Simulation summary

Q: What does HSE06 give for Al2NP [No. 31] (biaxially strained by -2% in the (001) plane)?
A: The theoretical lowest direct bandgap is 1.124 eV.

Q: What does DD-RSH-CAM give for CaMgO2 [No. 59] (biaxially strained by +2.4% in the (001) plane)?
A: The theoretical lowest direct bandgap is 7.217 eV.

Task: estimate the GW (G0W0 from r2SCAN) result for Ga2Al3P4As [No. 44] (under 2 GPa pressure).
Answer: theoretical lowest direct bandgap 2.331 eV

Q: What does SCAN0 give for Mg2HfO4 [No. 55]?
A: The theoretical lowest direct bandgap is 7.050 eV.

Q: What does DD-r2SCANH give for ZnTe (uniaxial ε_[111] = +1.6%, ε⊥ = 0)?
A: The theoretical lowest direct bandgap is 2.371 eV.
In the lab, unstrained ZnTe (F-43m) shows a band gap of 2.26 eV.

Task: estimate the LC-ωPBE result for Cd3In2GaAs3S3 [Cm].
Answer: theoretical lowest direct bandgap 5.386 eV

Task: estimate the B3PW91 result for orthorhombic Sb2Se3 [Pnma] (-1% uniaxial strain along [001]).
Answer: theoretical lowest direct bandgap 1.935 eV
Experimentally, unstrained Sb2Se3 (orthorhombic, Pnma) has a smallest direct gap of 1.17 eV (298 K).

Q: What does DD-r2SCANH give for WSeCl4 [No. 2]?
A: The theoretical lowest direct bandgap is 3.077 eV.

Q: What does r2SCAN give for BaPbO3 [No. 12]?
A: The theoretical lowest direct bandgap is 1.672 eV.

Task: estimate the optB88-vdW result for RbNaZnO2 [No. 15] (constrained to the KNaZnO2 lattice).
Answer: theoretical lowest direct bandgap 2.084 eV

Q: What does HSE06 give for Sr2GeSiN4 [No. 82] (constrained to the Ca2GeSiN4 lattice)?
A: The theoretical lowest direct bandgap is 5.329 eV.

Task: estimate the CAM-B3LYP+SOC result for K2InI5 [No. 5].
Answer: theoretical lowest direct bandgap 5.345 eV, Voigt–Reuss–Hill shear modulus 2.57 GPa, E_Hill 6.74 GPa, Poisson's ratio (Voigt–Reuss–Hill average) 0.313, polycrystalline P-wave velocity 1.702 km/s and shear sound speed (polycrystalline) 0.887 km/s

Task: estimate the evGW@r2SCAN result for fluorite CdF2 [No. 225] (uniaxial [111] strain of -1.5%).
Answer: theoretical lowest direct bandgap 7.656 eV
As measured, unstrained CdF2 (Fm-3m) has a smallest direct gap of 8.7 eV.

Task: estimate the HSE06 result for Pb2HfTiO6 [No. 44] (under 4 GPa pressure).
Answer: theoretical lowest direct bandgap 3.196 eV

Task: estimate the HSE06 result for MgZn2O3 [No. 31].
Answer: theoretical lowest direct bandgap 2.968 eV
When MgZn2O3 (alloy, P63mc) is measured, the band gap is 3.99 eV (film, optical transmission).

Q: What does DD-r2SCANH give for LiCa2PSe [No. 123]?
A: The theoretical lowest direct bandgap is 2.597 eV.

Q: What does DD-RSH-CAM give for Sr2SnO4 [No. 64]?
A: The theoretical lowest direct bandgap is 6.438 eV.
Experimentally, it has an optical gap of 4.6 eV (roughly, at an unstated temperature, by optical absorption).

Q: What does ωB97X give for Na3AsSe4 [I-43m]?
A: The theoretical lowest direct bandgap is 6.305 eV.

Task: estimate the r2SCAN result for SrMgZnN2 [No. 107].
Answer: theoretical lowest direct bandgap 0.584 eV

Task: estimate the AM05 result for MgO2 [No. 205].
Answer: theoretical lowest direct bandgap 3.971 eV
Experimentally, MgO2 (Pa-3) has an optical gap of 4.41 eV (nanostructure, UV-Vis absorption).

Q: What does DD-r2SCANH give for Mg4SSe3 [No. 221] (uniaxial [001] strain of -0.5%)?
A: The theoretical lowest direct bandgap is 3.408 eV.

Q: What does CAM-B3LYP give for Mg2Zn5Se7 [No. 160] (constrained to the Mg2Zn5S7 lattice)?
A: The theoretical lowest direct bandgap is 5.899 eV.

Q: What does HSE06 give for LaSeO3F [No. 2] (uniaxial [001] strain of -1.5%)?
A: The theoretical lowest direct bandgap is 5.762 eV.

Q: What does r2SCAN+D4 give for Ga3Al2AsSb4 [No. 44] (uniaxial [010] strain of +1.5%)?
A: The theoretical lowest direct bandgap is 0.570 eV.

Task: estimate the B3LYP result for Ba6Se3TeS2 [No. 12] (biaxially strained by -3% in the (001) plane).
Answer: theoretical lowest direct bandgap 2.970 eV

Task: estimate the HSE12 result for CaPbSe2 [R-3m].
Answer: theoretical lowest direct bandgap 2.231 eV

Q: What does GW (G0W0 from HSE06) give for KInCl3 [R3] (+0.5% biaxial strain in the (0001) plane)?
A: The theoretical lowest direct bandgap is 4.935 eV.

Task: estimate the HSE06 result for MgZnSSe [No. 115] (biaxially strained by +3% in the (001) plane).
Answer: theoretical lowest direct bandgap 3.068 eV

Q: What does r2SCAN give for Ba2SH2 [No. 164]?
A: The theoretical lowest direct bandgap is 2.795 eV.

Q: What does HSE06 give for Sr6S5Se [C2/m] (+0.75% biaxial strain in the (001) plane)?
A: The theoretical lowest direct bandgap is 3.814 eV, the strain energy is 0.909 meV/atom and the mean biaxial stress (tension positive) is 0.687 GPa.

Q: What does LDA give for CN2OS2 [No. 19]?
A: The theoretical lowest direct bandgap is 2.458 eV.

Q: What does DD-RSH-CAM give for Ba2ScAsO6 [No. 225]?
A: The theoretical lowest direct bandgap is 6.033 eV.